Calculations on Hf$_2$InYO$_7$ (No. 74) (on the lattice of YInIr2O7) with r²SCAN yield a mean distance to the nearest neighbour of 2.052 Å and a mean distance from the Hf site to its 6 nearest neighbours of 2.018 Å.
With r²SCAN, we obtain for Y$_2$CaO$_4$ (No. 227) an energy of formation of -3.64 eV per atom.
With GGA-PBEsol, we obtain for In$_2$BaTe$_4$ (No. 97) a mean electron mass of 0.21 electron masses.
Calculations on ThCr2Ge2 (I4/mmm) (at 7.5 GPa) with r²SCAN+rVV10 yield a density of states within about 0.2 eV of the Fermi level of 0.395 states/eV per atom and a largest spin moment on one atom of 3.150 μB.
Calculations on Al$_2$Rh$_3$Ni$_3$ (No. 47) (on the lattice of Pt3Rh3Al2) with r²SCAN yield a computed band gap of 0.00 eV.
Calculations on OsRbF$_6$ (No. 166) with GGA-PBEsol yield an elastic constant C44 of 4.76 GPa, a largest spin moment on one atom of 2.074 μB, a Poisson's ratio (Hill average) of 0.308, a longitudinal speed of sound in a polycrystal of 2.351 km/s, a transverse speed of sound in a polycrystal of 1.238 km/s and an elastic Debye temperature of 161.5 K.
With optB88-vdW+SOC, we obtain for AgNiIr$_2$Co$_2$ (No. 38) (spins parallel) a net moment of 0.58 μB per atom.
Calculations on Na$_5$HF$_4$ (No. 12) (+1% biaxial strain in the (010) plane, other dimensions held) with HSE yield a computed band gap of 5.50 eV.
With rev-vdW-DF2, we obtain for Sn$_3$Se$_2$Te (No. 164) (on the lattice of Ge3Se2Te) a computed band gap of 0.00 eV.
With BEEF-vdW, we obtain for Cu$_2$Mn (No. 62) (remark: doubtful: it includes the strain energy of another functional's geometry) an energy of formation of 0.12 eV per atom.
With GGA-PBEsol, we obtain for IrKS$_2$ (No. 164) a volume of 19.9 Å³ per atom.
Calculations on MoTa$_2$Cd (No. 123) with DFT-LDA yield a computed band gap of 0.00 eV.
As measured, BiI (C2/m) has a = 14.353, b = 4.423, c = 10.476 Å (beta, monoclinic base-centred, single crystal, 296 K, single-crystal X-ray diffraction, on the paper's own axes). With r²SCAN+D3(BJ), we obtain for β-BiI a lattice constant a of 14.83 Å, a lattice constant b of 4.374 Å, a lattice constant c of 10.62 Å, a density of 6.822 g/cm³, a mean distance to the nearest neighbour of 3.081 Å and a β of the conventional cell of 108.4 °.
With GGA-PBEsol, we obtain for AlMnSbS (No. 160) (remark: not the ground state) an energy of formation of -0.23 eV per atom.
Calculations on CuMgBa (No. 129) with sX-LDA yield a density of states within about 0.2 eV of the Fermi level of 0.741 states/eV per atom.
Calculations on CrP$_2$Se$_6$ (No. 146) with HSE yield a largest spin moment on one atom of 3.080 μB.
Calculations on Ni$_3$CoRu$_6$ (No. 99) (-2.4% biaxial strain in the (001) plane) with GGA-PBEsol (remark: doubtful) yield a net moment of 0.09 μB per atom.
Calculations on Sn$_3$HfSSe$_7$ (No. 156) with rVV10 yield a computed band gap of 0.35 eV.
With r²SCAN, we obtain for antiperovskite Sr3SnO (Pm-3m) a bulk modulus of 49 GPa.
With vdW-DF-cx, we obtain for CuNiO2 (C2/m) a volume of 10.2 Å³ per atom.
Calculations on UPSe (P4/nmm) with r²SCAN yield a transverse speed of sound in a polycrystal of 2.398 km/s and an elastic Debye temperature of 283.9 K.
Calculations on AlNiTlF$_6$ (No. 149) (+3.6% biaxial strain in the (0001) plane, other dimensions held) with mBJ yield a largest spin moment on one atom of 1.882 μB.
In the lab, MnPd (CuAuI type, P4/mmm) shows an ordered moment of 4.4 μB (for Mn, 298 K, neutron diffraction). Calculations on MnPd (No. 123) with PBEsol+SOC yield a density of states within about 0.4 eV of the Fermi level of 0.550 states/eV per atom, a largest spin moment on one atom of 3.635 μB and a largest orbital moment on one atom, in size of 0.011 μB.
Calculations on MnRh4CuGa2 (P4/mmm) with GGA-PBEsol yield an energy of formation of -0.44 eV per atom.